silicon disulfide (SiS₂) in No. 140 by r2SCAN0 => V/N 28.7 Å3/atom [measured: SiS2 (I-42d): volume = 21.34 Å³/atom (diffraction)]
Cu₂SbTe in No. 14 by r2SCAN => V/N 23.8 Å3/atom